Calculated properties

* AlB2-type hafnium diboride, biaxially strained by +2.4% in the (0001) plane: GGA-PBEsol a-axis lattice constant 3.201 angstrom, unit-cell parameter c 3.404 angstrom, density ρ 11.00 g/cc, mean nearest-neighbour distance 2.069 angstrom, shortest B–neighbor distance in the first coordination shell 1.848 angstrom, maximum distance from B to its first-shell neighbors 1.848 angstrom; vs lab value: unstrained HfB2 (ZrB2 type, hexagonal, P6/mmm): a = 3.141, c = 3.47 Å (X-ray diffraction); unstrained HfB2 (hexagonal, P6/mmm): density = 11.2 g/cm³ (theoretical density)
* CsRbZrCl6 in F-43m, #216: GGA-PBE a-axis lattice constant 10.60 angstrom, density ρ 2.910 g/cc, mean nearest-neighbour distance 2.766 angstrom, shortest Cs–neighbor distance in the first coordination shell 3.753 angstrom, maximum distance from Cs to its first-shell neighbors 3.753 angstrom
* VN in Fm-3m, at 9 GPa: GGA-PBEsol a-axis lattice constant 4.043 angstrom, density ρ 6.530 g/cc, mean nearest-neighbour distance 2.021 angstrom, shortest interatomic distance involving V 2.021 angstrom; vs lab value: VN (Fm-3m) at ambient pressure: a = 4.132 Å, density = 6.13 g/cm³ (298 K)
* CdCl2-type nickel chloride, biaxially strained by +1% in the (0001) plane: rev-vdW-DF2 a-axis lattice constant 3.483 angstrom, unit-cell parameter c 16.85 angstrom, density ρ 3.647 g/cc, mean nearest-neighbour distance 2.393 angstrom, shortest Ni–neighbor distance in the first coordination shell 2.393 angstrom, maximum distance from Ni to its first-shell neighbors 2.393 angstrom; vs lab value: unstrained NiCl2 (R-3m): a = 3.483, c = 17.4 Å (diffraction); unstrained NiCl2 (hexagonal, R-3m): density = 3.55 g/cm³ (298 K)
* GdZnGe in P63/mmc: PBE+U a-axis lattice constant 4.261 angstrom, unit-cell parameter c 16.05 angstrom
* LiPt7 in Fm-3m, #225: GGA-PBEsol a-axis lattice constant 7.745 angstrom, density ρ 19.62 g/cc, mean nearest-neighbour distance 2.738 angstrom; vs lab value: a = 7.725 Å (diffraction)
* Co2NiPO7 in Cm, #8: PBE+U a-axis lattice constant 6.454 angstrom, cell length b 8.002 angstrom, unit-cell parameter c 5.089 angstrom, interaxial angle β in the conventional cell 108.6 degrees
* TiSnSSe3, 2D sheet: GGA-PBE a-axis lattice constant 3.642 angstrom, cell length b 6.589 angstrom, mean nearest-neighbour distance 2.546 angstrom, thickness between the outermost atoms 3.122 angstrom, shortest Sn–neighbor distance in the first coordination shell 2.652 angstrom, maximum distance from Sn to its first-shell neighbors 2.859 angstrom
* NaLiNb2O6 in R3, #146, biaxially strained by -2% in the (0001) plane: GGA-PBEsol a-axis lattice constant 5.229 angstrom, unit-cell parameter c 13.98 angstrom, density ρ 4.691 g/cc, mean nearest-neighbour distance 1.942 angstrom, shortest Na–neighbor distance in the first coordination shell 2.238 angstrom, maximum distance from Na to its first-shell neighbors 2.469 angstrom
* Zn2HfSnO6 in R3, #146: GGA-PBEsol a-axis lattice constant 5.272 angstrom, unit-cell parameter c 14.19 angstrom, density ρ 7.644 g/cc, mean nearest-neighbour distance 2.002 angstrom, shortest O–neighbor distance in the first coordination shell 1.983 angstrom, maximum distance from O to its first-shell neighbors 2.318 angstrom
* Cs2Ni2Cl3I3 in Cm, #8, ISPIN = 1: GGA-PBE a-axis lattice constant 13.70 angstrom, cell length b 7.752 angstrom, unit-cell parameter c 6.257 angstrom, density ρ 4.351 g/cc, mean nearest-neighbour distance 2.755 angstrom
* strontium titanate (SrTiO3) in P4mm, #99, biaxially strained by +0.8% in the (001) plane: GGA-PBEsol a-axis lattice constant 3.920 angstrom, unit-cell parameter c 3.877 angstrom, density ρ 5.115 g/cc, mean nearest-neighbour distance 2.091 angstrom, shortest Sr–neighbor distance in the first coordination shell 2.732 angstrom, maximum distance from Sr to its first-shell neighbors 2.782 angstrom; vs lab value: unstrained SrTiO3 (Pm-3m): density = 5.12 g/cm³ (293 K)
* Hf2SnSiO8 in I-4m2, #119: GGA-PBEsol a-axis lattice constant 6.681 angstrom, unit-cell parameter c 6.361 angstrom, density ρ 7.390 g/cc, mean nearest-neighbour distance 1.839 angstrom
* InCu7O4 in C2/m, -2% biaxial strain in the (100) plane: GGA-PBEsol a-axis lattice constant 6.539 angstrom, cell length b 5.801 angstrom, unit-cell parameter c 8.939 angstrom, density ρ 6.227 g/cc, mean nearest-neighbour distance 1.879 angstrom, shortest O–neighbor distance in the first coordination shell 1.820 angstrom
* CoAgCu in P3m1, #156, biaxially strained by -1.5% in the (0001) plane: GGA-PBEsol a-axis lattice constant 2.599 angstrom, unit-cell parameter c 13.05 angstrom, density ρ 10.03 g/cc, mean nearest-neighbour distance 2.521 angstrom, shortest Cu–neighbor distance in the first coordination shell 2.481 angstrom, maximum distance from Cu to its first-shell neighbors 2.725 angstrom
* W3MoO12 in P4mm, #99: GGA-PBEsol a-axis lattice constant 7.494 angstrom, unit-cell parameter c 3.961 angstrom, density ρ 6.267 g/cc, mean nearest-neighbour distance 1.814 angstrom, maximum distance from Mo to its first-shell neighbors 1.891 angstrom